According to PET-OMat-S (machine-learned potential), Cd₄SSeTe₂ (space group P3m1, no. 156) has a G_Hill of 14.28 GPa, a polycrystalline Young's modulus (Hill) of 38.29 GPa, a single-crystal elastic constant C11 of 59.96 GPa, a single-crystal elastic constant C12 of 32.23 GPa, a single-crystal elastic constant C13 of 27.18 GPa and a single-crystal elastic constant C33 of 67.92 GPa.
According to rSCAN, antiperovskite Ca₃PbO (space group Pm-3m, no. 221) (pressurized to 1 GPa) has a G_Hill of 48.32 GPa, a polycrystalline Young's modulus (Hill) of 114.6 GPa, a single-crystal elastic constant C11 of 115.1 GPa, a single-crystal elastic constant C12 of 33.73 GPa, a single-crystal elastic constant C44 of 54.18 GPa and a ν_VRH of 0.186.
At the PET-OMAD-S (machine-learned potential) level, intermetallic Ti₂W₅ (space group Fmmm, no. 69) shows a G_Hill of 76.14 GPa and a polycrystalline Young's modulus (Hill) of 205.3 GPa.
According to PET-MAD-S 1.6 (machine-learned potential), copper selenide (CuSe) (space group F-43m, no. 216) has a G_Hill of 16.91 GPa, a polycrystalline Young's modulus (Hill) of 47.42 GPa, a single-crystal elastic constant C11 of 96.47 GPa, a single-crystal elastic constant C12 of 73.26 GPa, a single-crystal elastic constant C44 of 21.75 GPa and a ν_VRH of 0.402.
According to SevenNet-0 (machine-learned potential), lithium scandium bismuth oxide (LiScBi₂O₇) (space group C2, no. 5) has a G_Hill of 28.60 GPa, a polycrystalline Young's modulus (Hill) of 76.01 GPa, a ν_VRH of 0.329, a longitudinal wave velocity of the polycrystalline aggregate of 4.237 km s⁻¹, a transverse sound velocity v_t of the polycrystalline aggregate of 2.141 km s⁻¹ and a θ_D^el of 296.0 K.
At the DFT-PBEsol level, Ga₃As₂P (space group P3m1, no. 156) (at the lattice parameters of In₃As₂P) (remark: doubtful) shows a G_Hill of 30.00 GPa, a polycrystalline Young's modulus (Hill) of 60.37 GPa, a single-crystal elastic constant C11 of 61.49 GPa, a single-crystal elastic constant C12 of 2.40 GPa, a single-crystal elastic constant C13 of -2.66 GPa and a single-crystal elastic constant C33 of 66.29 GPa.
According to DFT-PBEsol, barium strontium tantalum oxide (BaSrTa₂O₆) (space group P4/mmm, no. 123) has a G_Hill of 92.37 GPa, a polycrystalline Young's modulus (Hill) of 239.7 GPa, a single-crystal elastic constant C11 of 403.6 GPa, a single-crystal elastic constant C12 of 93.29 GPa, a single-crystal elastic constant C13 of 95.68 GPa and a single-crystal elastic constant C33 of 400.4 GPa.
According to PET-MAD-S 1.6 (machine-learned potential), TiVSi4 (space group Amm2) has a G_Hill of 98.56 GPa, a polycrystalline Young's modulus (Hill) of 239.7 GPa, a ν_VRH of 0.216, a longitudinal wave velocity of the polycrystalline aggregate of 7.882 km s⁻¹, a transverse sound velocity v_t of the polycrystalline aggregate of 4.744 km s⁻¹ and a θ_D^el of 658.5 K.
At the CHGNet 0.3.0 (machine-learned potential) level, NaCl-type GaAs shows a G_Hill of 9.27 GPa, a polycrystalline Young's modulus (Hill) of 26.00 GPa, an energy relative to zinc blende of 182.7 meV/atom, a ν_VRH of 0.402, a longitudinal wave velocity of the polycrystalline aggregate of 3.075 km s⁻¹ and a transverse sound velocity v_t of the polycrystalline aggregate of 1.245 km s⁻¹. When GaAs (F-43m) is measured, the Young's modulus is 118 GPa, the Poisson's ratio is 0.25, the longitudinal speed of sound is 5.24 km/s and the transverse speed of sound is 3.35 km/s (single crystal, 300 K, piezoelectrically active shear mode). When GaAs (phase not stated) is measured, the shear modulus is 46.6 GPa (isotropic average).
At the rigid-ion Morse (force field) level, magnesium zinc oxide (Mg₃Zn₄O₇) (space group R3m, no. 160) (R3m-ordered, unlike-pair fraction 29%) shows a G_Hill of 34.29 GPa, a polycrystalline Young's modulus (Hill) of 94.98 GPa, a single-crystal elastic constant C11 of 206.2 GPa, a single-crystal elastic constant C12 of 112.0 GPa, a single-crystal elastic constant C13 of 94.77 GPa and a single-crystal elastic constant C33 of 223.1 GPa.
At the PET-OMat-S (machine-learned potential) level, Ta₃SiC₄ (space group P-43m, no. 215) shows a G_Hill of 55.35 GPa, a polycrystalline Young's modulus (Hill) of 151.9 GPa, a single-crystal elastic constant C11 of 251.1 GPa, a single-crystal elastic constant C12 of 172.4 GPa and a single-crystal elastic constant C44 of 69.58 GPa.
According to PET-OMAD-S (machine-learned potential), MgSiAs2 (space group Pna21) has a G_Hill of 25.53 GPa, a polycrystalline Young's modulus (Hill) of 66.99 GPa, a ν_VRH of 0.312, a longitudinal wave velocity of the polycrystalline aggregate of 5.113 km s⁻¹, a transverse sound velocity v_t of the polycrystalline aggregate of 2.672 km s⁻¹ and a θ_D^el of 310.8 K.
According to PET-MAD-S 1.6 (machine-learned potential), GaInAsN (space group R3m, no. 160) has a G_Hill of 22.51 GPa, a polycrystalline Young's modulus (Hill) of 61.61 GPa, a single-crystal elastic constant C11 of 88.59 GPa, a single-crystal elastic constant C12 of 58.10 GPa, a single-crystal elastic constant C13 of 68.33 GPa and a single-crystal elastic constant C33 of 180.2 GPa.
According to DFT (LDA), gallium aluminum phosphide (GaAlP₂) (space group P3m1, no. 156) has a G_Hill of 51.23 GPa, a polycrystalline Young's modulus (Hill) of 129.0 GPa, a single-crystal elastic constant C11 of 164.6 GPa, a single-crystal elastic constant C12 of 58.37 GPa and a single-crystal elastic constant C13 of 41.36 GPa.
At the SevenNet-l3i5 (machine-learned potential) level, magnesium cadmium zinc selenide (MgCdZn₂Se₄) (space group Amm2, no. 38) shows a G_Hill of 11.61 GPa and a polycrystalline Young's modulus (Hill) of 32.07 GPa.
According to PET-OMat-S+D3(BJ) (machine-learned potential), tin platinum sulfide (SnPtS₄) (space group P2/m, no. 10) has a G_Hill of 31.43 GPa, a polycrystalline Young's modulus (Hill) of 77.41 GPa and a ν_VRH of 0.231.
According to PET-OMAD-S (machine-learned potential), intermetallic CaY₆Li (space group P-6m2, no. 187) has a G_Hill of 15.13 GPa, a polycrystalline Young's modulus (Hill) of 38.89 GPa, a single-crystal elastic constant C11 of 51.36 GPa, a single-crystal elastic constant C12 of 22.31 GPa, a single-crystal elastic constant C13 of 16.47 GPa and a single-crystal elastic constant C33 of 58.49 GPa.
At the DFT-r2SCAN level, SnGe7 (space group P-43m) shows a G_Hill of 47.75 GPa, a polycrystalline Young's modulus (Hill) of 115.2 GPa, a single-crystal elastic constant C11 of 112.6 GPa, a single-crystal elastic constant C12 of 41.61 GPa, a single-crystal elastic constant C44 of 58.26 GPa and a ν_VRH of 0.206.
According to PET-OMAD-S (machine-learned potential), WTaAl6 (space group C2/m) has a G_Hill of 73.79 GPa and a polycrystalline Young's modulus (Hill) of 187.6 GPa.
According to MACE-MPA-0 (machine-learned potential), Hf₃AlC₂ MAX phase has a G_Hill of 117.3 GPa, a polycrystalline Young's modulus (Hill) of 288.1 GPa, a single-crystal elastic constant C11 of 348.2 GPa, a single-crystal elastic constant C12 of 96.16 GPa, a single-crystal elastic constant C13 of 95.58 GPa and a single-crystal elastic constant C33 of 316.2 GPa.
According to PET-OMat-S (machine-learned potential), MgAg2Cd (space group Fm-3m) has a G_Hill of 21.16 GPa, a polycrystalline Young's modulus (Hill) of 57.51 GPa, a single-crystal elastic constant C11 of 75.76 GPa, a single-crystal elastic constant C12 of 64.21 GPa, a single-crystal elastic constant C44 of 46.40 GPa and a ν_VRH of 0.359.
According to SevenNet-0 (machine-learned potential), AuGaSeTe (space group R3m) has a G_Hill of 8.73 GPa, a polycrystalline Young's modulus (Hill) of 24.59 GPa, a single-crystal elastic constant C11 of 69.05 GPa, a single-crystal elastic constant C12 of 49.20 GPa, a single-crystal elastic constant C13 of 29.78 GPa and a single-crystal elastic constant C33 of 54.48 GPa.
At the PET-OMat-S (machine-learned potential) level, indium nitride (InN) shows a G_Hill of 55.64 GPa, a polycrystalline Young's modulus (Hill) of 144.4 GPa, a single-crystal elastic constant C11 of 198.5 GPa, a single-crystal elastic constant C12 of 84.21 GPa, a single-crystal elastic constant C13 of 76.81 GPa and a single-crystal elastic constant C33 of 198.6 GPa. Experimentally, it has a C12 of 104 GPa (298 K). Experimentally, InN (P63mc) has a C11 of 225 GPa (film, grazing-incidence inelastic x-ray scattering), a C13 of 108 GPa (film, grazing-incidence inelastic x-ray scattering) and a C33 of 265 GPa (film, grazing-incidence inelastic x-ray scattering).
At the DFT-r2SCAN level, titanium nickel indium phosphide (Ti₂Ni₂InP) (space group R3m, no. 160) shows a G_Hill of 74.32 GPa, a polycrystalline Young's modulus (Hill) of 190.7 GPa, a single-crystal elastic constant C11 of 242.0 GPa, a single-crystal elastic constant C12 of 99.90 GPa and a single-crystal elastic constant C13 of 96.07 GPa.
At the MACE-MPA-0 (machine-learned potential) level, tin strontium niobium oxide (SnSrNb₂O₆) (space group P4/mmm, no. 123) shows a G_Hill of 50.87 GPa, a polycrystalline Young's modulus (Hill) of 139.8 GPa, a single-crystal elastic constant C11 of 326.7 GPa, a single-crystal elastic constant C12 of 117.6 GPa, a single-crystal elastic constant C13 of 119.2 GPa and a single-crystal elastic constant C33 of 293.6 GPa.
According to rigid-ion Morse (force field), MgCoO2 (space group Pmn21) has a G_Hill of 31.40 GPa and a polycrystalline Young's modulus (Hill) of 86.48 GPa.
At the SevenNet-0 (machine-learned potential) level, CoMgF4 (space group Cmmm) shows a G_Hill of 28.65 GPa and a polycrystalline Young's modulus (Hill) of 76.49 GPa.
According to PET-OMat-S (machine-learned potential), intermetallic CoPt₂Cu₂ (space group R3m, no. 160) has a G_Hill of 75.56 GPa, a polycrystalline Young's modulus (Hill) of 199.9 GPa, a single-crystal elastic constant C11 of 332.2 GPa, a single-crystal elastic constant C12 of 134.3 GPa, a single-crystal elastic constant C13 of 115.9 GPa and a single-crystal elastic constant C33 of 301.1 GPa.
According to PET-OMat-S (machine-learned potential), cesium scandium silver chloride (Cs₂ScAgCl₆) (space group P4/mmm, no. 123) has a G_Hill of 9.01 GPa, a polycrystalline Young's modulus (Hill) of 23.37 GPa, a single-crystal elastic constant C11 of 24.39 GPa, a single-crystal elastic constant C12 of 10.73 GPa, a single-crystal elastic constant C13 of 15.43 GPa and a single-crystal elastic constant C33 of 57.17 GPa.
At the SevenNet-0 (machine-learned potential) level, platinum gallium antimonide (Pt₂GaSb) (space group Pmn2₁, no. 31) shows a G_Hill of 19.26 GPa, a polycrystalline Young's modulus (Hill) of 54.94 GPa, a ν_VRH of 0.426, a longitudinal wave velocity of the polycrystalline aggregate of 3.379 km s⁻¹, a transverse sound velocity v_t of the polycrystalline aggregate of 1.212 km s⁻¹ and a θ_D^el of 155.2 K.
At the CHGNet 0.3.0 (machine-learned potential) level, WZrSi₂O₈ (space group Pm, no. 6) shows a G_Hill of 76.20 GPa, a polycrystalline Young's modulus (Hill) of 202.3 GPa, a ν_VRH of 0.327, a longitudinal wave velocity of the polycrystalline aggregate of 6.935 km s⁻¹, a transverse sound velocity v_t of the polycrystalline aggregate of 3.514 km s⁻¹ and a θ_D^el of 539.0 K.
At the MACE-MPA-0 (machine-learned potential) level, Cd3CTe (space group Pmmm) (remark: doubtful: it relaxed to a cell whose proportions differ from the given one's by over 8%) shows a G_Hill of 16.48 GPa and a polycrystalline Young's modulus (Hill) of 44.61 GPa.